Compound, Symmetry, Method, Remark, Result, measured
InSb2O4Br, "P4/mmm, tetragonal", MACE-MPA-0 (machine-learned potential), -, elastic constant C44 17.02 GPa; polycrystalline Poisson's ratio ν (Hill average) 0.286; longitudinal acoustic velocity (polycrystalline average) 4.229 km/s; transverse elastic wave velocity in the polycrystal 2.317 km/s; θD from the mean sound velocity 304.9 K, -
CdZn4S2Te3, "R3m, rhombohedral", Stillinger-Weber (force field), -, elastic constant C44 26.35 GPa; polycrystalline Poisson's ratio ν (Hill average) 0.315; longitudinal acoustic velocity (polycrystalline average) 4.704 km/s; transverse elastic wave velocity in the polycrystal 2.445 km/s; θD from the mean sound velocity 275.3 K, -
KInC2O6, "R-3, rhombohedral", SevenNet-0 (machine-learned potential), -, elastic constant C44 13.45 GPa; polycrystalline Poisson's ratio ν (Hill average) 0.297; longitudinal acoustic velocity (polycrystalline average) 4.505 km/s; transverse elastic wave velocity in the polycrystal 2.420 km/s; θD from the mean sound velocity 334.9 K, -
Zr3PtPd2Al3, P-62m, SevenNet-0 (machine-learned potential), -, elastic constant C44 15.53 GPa; polycrystalline Poisson's ratio ν (Hill average) 0.464; longitudinal acoustic velocity (polycrystalline average) 4.263 km/s; transverse elastic wave velocity in the polycrystal 1.104 km/s; θD from the mean sound velocity 143.0 K, -
SrSbBiO6, "P312, trigonal", SevenNet-0 (machine-learned potential), -, elastic constant C44 31.83 GPa; polycrystalline Poisson's ratio ν (Hill average) 0.306; longitudinal acoustic velocity (polycrystalline average) 4.564 km/s; transverse elastic wave velocity in the polycrystal 2.415 km/s; θD from the mean sound velocity 320.2 K, -
NaAlSnS4, I-4, SevenNet-l3i5 (machine-learned potential), -, elastic constant C44 13.58 GPa; polycrystalline Poisson's ratio ν (Hill average) 0.298; longitudinal acoustic velocity (polycrystalline average) 3.716 km/s; transverse elastic wave velocity in the polycrystal 1.992 km/s; θD from the mean sound velocity 220.8 K, -
Ga4NAs2Sb, I-4, DFT-PBEsol, -, "elastic constant C44 54.39 GPa; polycrystalline Poisson's ratio ν (Hill average) 0.273; theoretical Vickers hardness (Hv, empirical model) 6.362 GPa; longitudinal acoustic velocity (polycrystalline average) 4.856 km/s; transverse elastic wave velocity in the polycrystal 2.712 km/s; θD from the mean sound velocity 328.7 K", -
Cd2STe, "P3m1, trigonal", DFT-PBEsol, -, elastic constant C44 11.88 GPa; polycrystalline Poisson's ratio ν (Hill average) 0.366; longitudinal acoustic velocity (polycrystalline average) 3.518 km/s; transverse elastic wave velocity in the polycrystal 1.616 km/s; θD from the mean sound velocity 175.8 K, -
CaMgZnAl, "F-43m, cubic", DFT-PBEsol, -, elastic constant C44 45.31 GPa; polycrystalline Poisson's ratio ν (Hill average) 0.244; longitudinal acoustic velocity (polycrystalline average) 5.159 km/s; transverse elastic wave velocity in the polycrystal 3.000 km/s; θD from the mean sound velocity 361.6 K, -
Cr3FeAl4, P4/mmm, PET-OMat-S (machine-learned potential), not the ground state, elastic constant C44 113.4 GPa; polycrystalline Poisson's ratio ν (Hill average) 0.238; longitudinal acoustic velocity (polycrystalline average) 6.769 km/s; transverse elastic wave velocity in the polycrystal 3.966 km/s; θD from the mean sound velocity 551.4 K, -
Ru2Pt3Ag, P4/mmm, MACE-MPA-0 (machine-learned potential), -, elastic constant C44 88.69 GPa; polycrystalline Poisson's ratio ν (Hill average) 0.310; longitudinal acoustic velocity (polycrystalline average) 4.576 km/s; transverse elastic wave velocity in the polycrystal 2.402 km/s; θD from the mean sound velocity 322.5 K, -
Nb3MoRu2, "P4/mmm, tetragonal", DFT-HSE06, -, elastic constant C44 92.50 GPa; polycrystalline Poisson's ratio ν (Hill average) 0.307; longitudinal acoustic velocity (polycrystalline average) 6.305 km/s; transverse elastic wave velocity in the polycrystal 3.327 km/s; θD from the mean sound velocity 440.5 K, -
SrCuRuGe2, I-4m2, MACE-MPA-0 (machine-learned potential), -, elastic constant C44 44.80 GPa; polycrystalline Poisson's ratio ν (Hill average) 0.273; longitudinal acoustic velocity (polycrystalline average) 4.035 km/s; transverse elastic wave velocity in the polycrystal 2.256 km/s; θD from the mean sound velocity 278.7 K, -
RbZnP, P-6m2, MACE-MPA-0+D3(BJ) (machine-learned potential), -, elastic constant C44 16.38 GPa; polycrystalline Poisson's ratio ν (Hill average) 0.243; longitudinal acoustic velocity (polycrystalline average) 4.288 km/s; transverse elastic wave velocity in the polycrystal 2.500 km/s; θD from the mean sound velocity 278.5 K, -
Sc2Ga, "I4/mmm, tetragonal", MACE-MPA-0 (machine-learned potential), -, elastic constant C44 53.12 GPa; polycrystalline Poisson's ratio ν (Hill average) 0.293; longitudinal acoustic velocity (polycrystalline average) 5.101 km/s; transverse elastic wave velocity in the polycrystal 2.758 km/s; θD from the mean sound velocity 330.6 K, -
fcc Ir, Fm-3m, DFT-r2SCAN, -, elastic constant C44 275.9 GPa; polycrystalline Poisson's ratio ν (Hill average) 0.241; longitudinal acoustic velocity (polycrystalline average) 5.582 km/s; transverse elastic wave velocity in the polycrystal 3.260 km/s; θD from the mean sound velocity 443.5 K, "C44 270 GPa (0 K), Poisson's ratio 0.26 (fcc, 293 K), longitudinal speed of sound 5380 m/s, or 5.38 km/s (fcc, 293 K), transverse speed of sound 3050 m/s (fcc), Debye temperature 420 K (cubic)"
NbSi2C3, I-4m2, PET-OMAD-S (machine-learned potential), -, elastic constant C44 54.52 GPa; polycrystalline Poisson's ratio ν (Hill average) 0.339; longitudinal acoustic velocity (polycrystalline average) 8.238 km/s; transverse elastic wave velocity in the polycrystal 4.067 km/s; θD from the mean sound velocity 601.1 K, -
aluminium monoxycarbide (Al2CO), "P-4m2, tetragonal", PET-OMAD-S (machine-learned potential), -, elastic constant C44 113.0 GPa; polycrystalline Poisson's ratio ν (Hill average) 0.299; longitudinal acoustic velocity (polycrystalline average) 8.536 km/s; transverse elastic wave velocity in the polycrystal 4.567 km/s; θD from the mean sound velocity 681.9 K, -
Sc2ZnSi2, "P4/mbm, tetragonal", MACE-MPA-0 (machine-learned potential), -, elastic constant C44 82.47 GPa; polycrystalline Poisson's ratio ν (Hill average) 0.217; longitudinal acoustic velocity (polycrystalline average) 6.441 km/s; transverse elastic wave velocity in the polycrystal 3.874 km/s; θD from the mean sound velocity 493.0 K, -
BSi2As, "I-42d, tetragonal", DFT-PBEsol, -, "elastic constant C44 102.4 GPa; polycrystalline Poisson's ratio ν (Hill average) 0.200; theoretical Vickers hardness (Hv, empirical model) 12.61 GPa; longitudinal acoustic velocity (polycrystalline average) 7.806 km/s; transverse elastic wave velocity in the polycrystal 4.779 km/s; θD from the mean sound velocity 622.0 K", -
LuZr3, "P-6m2, hexagonal", PET-OMat-S (machine-learned potential), -, elastic constant C44 36.93 GPa; polycrystalline Poisson's ratio ν (Hill average) 0.267; longitudinal acoustic velocity (polycrystalline average) 4.151 km/s; transverse elastic wave velocity in the polycrystal 2.341 km/s; θD from the mean sound velocity 266.6 K, -
Pd8Zn, I4/mmm, GFN1-xTB (tight binding), -, elastic constant C44 29.30 GPa; polycrystalline Poisson's ratio ν (Hill average) 0.429; longitudinal acoustic velocity (polycrystalline average) 3.672 km/s; transverse elastic wave velocity in the polycrystal 1.295 km/s; θD from the mean sound velocity 174.9 K, -
RbLiCdS2, "I-4m2, tetragonal", PET-MAD-S 1.6+D3(BJ) (machine-learned potential), -, elastic constant C44 9.91 GPa; polycrystalline Poisson's ratio ν (Hill average) 0.268; longitudinal acoustic velocity (polycrystalline average) 3.623 km/s; transverse elastic wave velocity in the polycrystal 2.038 km/s; θD from the mean sound velocity 235.1 K, -
Fe7Pd, "R-3m, rhombohedral", EAM (force field), -, elastic constant C44 65.20 GPa; polycrystalline Poisson's ratio ν (Hill average) 0.313; longitudinal acoustic velocity (polycrystalline average) 5.686 km/s; transverse elastic wave velocity in the polycrystal 2.964 km/s; θD from the mean sound velocity 430.9 K, -